Task: estimate the PBE+D3(BJ) result for S in P3121.
Answer: a-axis lattice constant 4.332 Å, unit cell dimension c 4.425 Å, ρ 2.220 g cm⁻³, mean distance to the closest neighbouring atom 2.082 Å and average distance from S to its 2 nearest neighbors 2.082 Å
In experiments on S (orthorhombic, Fddd), the density is 2.1 g/cm³.

Task: estimate the PBE result for Co substituting for Mn in B2 PdMn in Pm-3m (1 in 16).
Answer: a-axis lattice constant 3.099 Å, average distance from the dopant site to its 8 nearest neighbors 2.660 Å and change in average atomic volume -0.761 %

Task: estimate the PBEsol result for trigonal ZnCdO$_2$ in P3m1, No. 156 ((0001) biaxial strain ε$_∥$ = -2.4%, ordered-cell indexing).
Answer: a-axis lattice constant 3.292 Å and unit cell dimension c 5.758 Å

Task: estimate the PBEsol result for C15 CaPd2 in Fd-3m.
Answer: a-axis lattice constant 7.607 Å
As measured, it has a = 7.65 Å (MgCu2 type).

Q: What does r2SCAN give for orthorhombic Pb$_5$S$_4$Se in Immm, No. 71?
A: The a-axis lattice constant is 4.252 Å, the b-axis lattice constant is 6.022 Å and the unit cell dimension c is 21.27 Å.

Q: What does PBEsol give for the point defect F$_{O}$ (site 2 of 3) in orthorhombic CrLi$_3$O$_4$ in Pmn2$_1$, No. 31 (12.5% F substitution)?
A: The a-axis lattice constant is 6.278 Å, the b-axis lattice constant is 5.448 Å, the unit cell dimension c is 4.906 Å, the average distance from the dopant atom to the nearest neighboring atom is 1.906 Å and the change in average atomic volume is 0.826 %.

Task: estimate the r2SCAN result for the point defect Ge$_{P}$ (4-fold site) in gamma-P$_3$N$_5$ (1 of 12 replaced).
Answer: a-axis lattice constant 2.633 Å, b-axis lattice constant 12.95 Å, unit cell dimension c 4.452 Å, average distance from the dopant site to its 4 nearest neighbors 1.791 Å and change in average atomic volume 1.952 %

Task: estimate the PBEsol result for 8H-ZnS.
Answer: a-axis lattice constant 3.782 Å and unit cell dimension c 24.73 Å
When ZnS (P63mc) is measured, a = 3.82, c = 24.96 Å (8H).

Q: What does PBEsol give for rhombohedral ScLiNCl in R3m, No. 160?
A: The a-axis lattice constant is 3.298 Å, the unit cell dimension c is 17.55 Å, the ρ is 3.054 g cm⁻³, the mean distance to the closest neighbouring atom is 2.278 Å and the average distance from Li to its 6 nearest neighbors is 2.467 Å.

Task: estimate the PBE result for tetragonal Cu$_2$ZrHfSi$_4$ in P4mm, No. 99.
Answer: a-axis lattice constant 3.696 Å, unit cell dimension c 9.046 Å, ρ 6.841 g cm⁻³, mean distance to the closest neighbouring atom 2.549 Å and average distance from Hf to its 12 nearest neighbors 2.854 Å

Q: What does r2SCAN give for hexagonal AlNbTiC in P$\bar{6}$m2, No. 187?
A: The a-axis lattice constant is 3.068 Å and the unit cell dimension c is 13.88 Å.

Task: estimate the r2SCAN result for the point defect Ga$_{Al}$ (site 2 of 3) in tetragonal Al$_3$Zr (4.17% Ga substitution).
Answer: a-axis lattice constant 3.993 Å, unit cell dimension c 17.24 Å, average distance from the dopant site to its 12 nearest neighbors 2.929 Å and change in average atomic volume -0.097 %

Task: estimate the PBEsol result for HfTi2 in P-6m2.
Answer: a-axis lattice constant 4.663 Å, unit cell dimension c 2.886 Å, ρ 8.378 g cm⁻³, mean distance to the closest neighbouring atom 2.757 Å and separation of the closest pair of atoms 2.692 Å

Task: estimate the r2SCAN result for HfNbW2C3 in R3m.
Answer: a-axis lattice constant 3.134 Å and unit cell dimension c 30.21 Å

Task: estimate the PBEsol result for the point defect Cd$_{Zn}$ in ZnTe (1 of 16 replaced).
Answer: a-axis lattice constant 6.082 Å, average distance from the dopant site to its 4 nearest neighbors 2.769 Å and change in average atomic volume 1.254 %

Q: What does rev-vdW-DF2 give for monoclinic FeCdCl$_4$ in C2/m, No. 12?
A: The a-axis lattice constant is 11.73 Å, the b-axis lattice constant is 3.652 Å, the unit cell dimension c is 6.514 Å, the ρ is 3.760 g cm⁻³, the mean distance to the closest neighbouring atom is 2.506 Å and the lattice parameter β (conventional cell) is 100.9 °.

Q: What does PBEsol give for high-temperature BaGeO$_3$?
A: The a-axis lattice constant is 4.574 Å, the b-axis lattice constant is 5.708 Å, the unit cell dimension c is 12.86 Å, the ρ is 5.102 g cm⁻³, the mean distance to the closest neighbouring atom is 1.924 Å and the average distance from Ge to its 4 nearest neighbors is 1.773 Å.
As measured, BaGeO3 (hexagonal) has a density of 4.73 g/cm³.

Task: estimate the LDA result for α-cristobalite SiO$_2$.
Answer: a-axis lattice constant 4.921 Å and unit cell dimension c 6.819 Å
Experiment gives it a = 4.982, c = 6.963 Å (338 K, diffraction).

Task: estimate the PBEsol result for Cd substituting for Al in Cr4GaAlC2 in P-6m2 (1 in 4).
Answer: a-axis lattice constant 2.831 Å, unit cell dimension c 12.58 Å, average distance from the dopant site to its 12 nearest neighbors 2.776 Å and change in average atomic volume 1.461 %

Q: What does PBEsol give for tetragonal Al$_2$InP$_3$ in I$\bar{4}$m2, No. 119?
A: The a-axis lattice constant is 3.961 Å, the unit cell dimension c is 16.81 Å, the ρ is 3.296 g cm⁻³, the mean distance to the closest neighbouring atom is 2.401 Å and the average distance from In to its 4 nearest neighbors is 2.519 Å.

Task: estimate the PBEsol result for the point defect Ag$_{Fe}$ in C11b Al$_2$Fe (20% Ag substitution).
Answer: a-axis lattice constant 3.081 Å, unit cell dimension c 8.328 Å, average distance from the dopant site to its 8 nearest neighbors 2.635 Å and change in average atomic volume 5.673 %

Task: estimate the PBE result for the point defect Sn$_{Bi}$ in a sheet of GeBiInTe$_4$ (in-plane biaxial strain ε = +1%, substitution fraction 1/4).
Answer: a-axis lattice constant 4.377 Å, vertical distance between the top and bottom atoms 10.65 Å, average distance from the dopant site to its 6 nearest neighbors 3.132 Å and per-atom area change ΔA/A$_0$ 0.000 %

Q: What does PBEsol give for VAu4 in I4/m?
A: The a-axis lattice constant is 6.435 Å, the unit cell dimension c is 3.996 Å, the ρ is 16.83 g cm⁻³, the mean distance to the closest neighbouring atom is 2.813 Å and the separation of the closest pair of atoms is 2.808 Å.
Measurements on it find a = 6.4, c = 3.98 Å (Ni4Mo type).

Task: estimate the r2SCAN result for Mg substituting for Si (site 3 of 5) in Sn3Si5 in P3m1 (1 in 20).
Answer: a-axis lattice constant 4.122 Å, unit cell dimension c 13.91 Å, average distance from the dopant site to its 4 nearest neighbors 2.681 Å and change in average atomic volume 1.124 %